Task: estimate the GGA-PBE result for C₄Nb₃Ta in #187 (+2.4% biaxial strain in the (0001) plane).
Answer: lattice constant a 3.795 Å, lattice constant c 8.803 Å, density 7.678 g/cm³, mean distance to the nearest neighbour 2.191 Å, shortest distance from Ta to its first shell of neighbours 2.191 Å and longest distance from Ta to its first shell of neighbours 2.192 Å

Q: What does GGA-PBE give for Rb5NaSe3 in P-62m (remark: doubtful)?
A: The hole mass (harmonic mean over directions) is 0.774 m_e.

Q: What does LDA give for Al₄NiPt₃ in #146 (+0.5% biaxial strain in the (0001) plane)?
A: The volume is 13.7 Å³/atom.

Q: What does r²SCAN+SOC give for a two-dimensional crystal of MoNbS₄?
A: The density of states within about 0.2 eV of the Fermi level is 0.410 states/eV per atom.

Q: What does LDA give for h-MgO (started as wurtzite)?
A: The lowest optical phonon at the zone centre (negative if imaginary) is 297.1 cm⁻¹, the mean electronic relative permittivity is 2.946, the long-wavelength refractive index (mean over directions) is 1.716 and the birefringence (extraordinary less ordinary index) is 0.000.
In experiments on MgO (Fm-3m), the electronic permittivity is 3 (square of refractive index). In experiments on MgO (fcc, Fm-3m), the refractive index is 1.736 (at 589 nm).

Q: What does optB88-vdW give for Li2NiAlO4 in C2/m?
A: The density of states within about 0.2 eV of the Fermi level is 0.252 states/eV per atom, the spin polarisation near the Fermi level is 99.95 % and the largest spin moment on one atom is 0.746 μB.

Q: What does PBE+D3(BJ) give for Hf2SSe3 in P3m1?
A: The formation energy is -1.43 eV/atom.

Q: What does LDA give for PSc in #194?
A: The volume is 21.8 Å³/atom.
Measurements on PSc (Fm-3m) find a volume of 18.74 Å³/atom (diffraction).

Task: estimate the GGA-PBE result for BaMg₂Sb₂ in #164.
Answer: elastic constant C33 65.18 GPa, elastic constant C44 26.30 GPa, Poisson's ratio (Hill average) 0.227, longitudinal speed of sound in a polycrystal 3.986 km/s, transverse speed of sound in a polycrystal 2.368 km/s and elastic Debye temperature 243.3 K

Q: What does PBE+U give for EuLiRh in #62?
A: The magnetic moment is 2.33 μB/atom.

Q: What does GGA-PBEsol give for MgO₂Zn in #31 (+0.5% biaxial strain in the (001) plane)?
A: The lattice constant a is 3.285 Å, the lattice constant b is 5.500 Å, the lattice constant c is 5.493 Å, the density is 4.072 g/cm³, the mean distance to the nearest neighbour is 1.950 Å and the shortest distance from O to its first shell of neighbours is 1.948 Å.

Task: estimate the GGA-PBEsol result for Hf2Y in R-3m.
Answer: density 10.27 g/cm³, mean distance to the nearest neighbour 3.093 Å, lattice constant a 3.257 Å, lattice constant c 23.56 Å and mean distance from the Hf site to its 12 nearest neighbours 3.214 Å